Simulation summary

Formula & Symmetry & System & Functional & Remark & Result & experimental value \\
\hline
TiNiSi4 & P4/mmm & - & GGA-PBEsol & without LO-TO splitting & ω$_{max}$(Γ) 394 1/cm & - \\
ZrAgAu$_{4}$ intermetallic & F$\bar{4}$3m, no. 216 & - & MACE-MPA-0 (machine-learned potential) & without LO-TO splitting & ω$_{max}$(Γ) 233 1/cm & - \\
chromium tetraboride (CrB$_{4}$) & Immm, no. 71 & -1.6% [100] uniaxial strain & GGA-PBEsol & - & frequency of the lowest Γ-point optical mode (negative values denote imaginary frequencies) 407.4 1/cm & - \\
spinel silicon nitride & - & ε = +4.5% along [111], all other strain components zero & r²SCAN & - & average distance from each atom to its closest neighbor 1.828 Å; minimum distance from N to its nearest neighbors 1.785 Å; first-shell N bond distance (max.) 1.908 Å & - \\
HfTaAl & Ima2 & - & MACE-MPA-0 (machine-learned potential) & doubtful: it relaxed to a cell whose proportions differ from the given one's by over 8% & bulk modulus K 145 GPa & - \\
nickel carbide (Ni$_{2}$C) & I4/mcm, no. 140 & P = 8 GPa & CHGNet 0.3.0 (machine-learned potential) & - & volume per atom 8.4 Å³ per atom & - \\
Al$_{5}$PSb$_{4}$ & R3m, no. 160 & - & r²SCAN & - & frequency of the lowest Γ-point optical mode (negative values denote imaginary frequencies) 41.21 1/cm; average κ$_{L}$ at 300 K 25.34 W/(m·K); κ$_{L}$ perpendicular to c at 300 K 28.41 W/(m·K); average lattice thermal conductivity of the isotopically pure crystal at 300 K 25.92 W/(m·K) & - \\
cobalt niobium silicide (Co$_{2}$NbSi$_{2}$) & I4/mmm, no. 139 & +2.4% (100) biaxial strain & mBEEF & - & volume per atom 12.6 Å³ per atom & - \\
lithium scandium nickel silicide (LiScNiSi) & F$\bar{4}$3m, no. 216 & +2.4% (001) biaxial strain & GGA-PBEsol & - & calculated band gap 0.65 eV & - \\
PdTe2 & P-3m1 & - & LDA+SOC & - & calculated band gap 0.00 eV & band gap 0 eV (C6, a metal, no gap) \\
W2STeSe2 & Cm & - & r²SCAN+rVV10 & - & formation energy -0.54 eV per atom & - \\
strontium stannate (SrSnO$_{3}$) & Cmcm, no. 63 & - & DD-PBE0 & - & calculated band gap 4.97 eV & SrSnO3 (perovskite, Pnma): optical gap 4.06 eV \\
LaTeO$_{3}$F & P$\bar{1}$, no. 2 & - & PET-OMat-S (machine-learned potential) & - & volume per atom 20.5 Å³ per atom & - \\
TiIr$_{3}$ intermetallic & R$\bar{3}$m, no. 166 & - & r²SCAN & - & calculated band gap 0.00 eV & - \\
Ag4TeSe & P4mm & - & r²SCAN+D3(BJ) & - & volume per atom 24.9 Å³ per atom & - \\
AuIn$_{2}$AsTe$_{2}$ & I$\bar{4}$m2, no. 119 & - & HSE & - & volume per atom 31.6 Å³ per atom & - \\
magnesium silver indium selenide (Mg$_{2}$AgInSe$_{4}$) & Cm, no. 8 & - & r²SCAN & - & electron band mass 0.15 m0 & - \\
Ti$_{4}$Co$_{2}$Al$_{3}$Ga$_{3}$ intermetallic & I4/mmm, no. 139 & - & r²SCAN & - & ρ$_{calc}$ 5.794 g cm⁻³; average distance from each atom to its closest neighbor 2.616 Å; a 4.002 Å; c-axis length 21.45 Å; mean separation ⟨d⟩ between aluminum and its 4 closest neighbors 2.562 Å; mean separation ⟨d⟩ between gallium and its 4 closest neighbors 2.591 Å & - \\
LaPtCu$_{4}$ intermetallic & P$\bar{6}$m2, no. 187 & - & PET-OMAD-S (machine-learned potential) & - & shear modulus (VRH average) 35.27 GPa; E$_{Hill}$ 96.17 GPa; single-crystal elastic constant C11 161.4 GPa; single-crystal elastic constant C12 99.07 GPa; single-crystal elastic constant C13 85.29 GPa; single-crystal elastic constant C33 194.9 GPa & - \\
magnesium mercury zinc sulfide (MgHg$_{2}$Zn$_{3}$S$_{6}$) & P3m1, no. 156 & - & GGA-PBEsol & without LO-TO splitting & ω$_{max}$(Γ) 381 1/cm & - \\
HfZr$_{2}$ScGa$_{4}$Sb$_{4}$ & Imm2, no. 44 & - & PET-OMAD-S (machine-learned potential) & - & volume per atom 21.0 Å³ per atom & - \\
molybdenum diphosphide (MoP$_{2}$) & Cmc2$_{1}$, no. 36 & -1% [100] uniaxial strain & r²SCAN & - & near-Fermi-level density of states (DOS, window half-width ≈ 0.2 eV) 0.153 states/eV per atom; ΔE vs. the undeformed cell 1.286 meV per atom; longitudinal stress in uniaxial tension (+) or compression (−) -2.852 GPa & - \\
Ti3Au & P4/mmm & -1% biaxial strain in the (001) plane & BEEF-vdW & - & volume per atom 17.2 Å³ per atom & unstrained Ti3Au (Pm-3m): volume 17.83 Å³/atom (diffraction) \\
Ni$_{4}$TeS$_{3}$ & Pm, no. 6 & +1.5% [100] uniaxial strain & rVV10 & - & volume per atom 18.1 Å³ per atom & - \\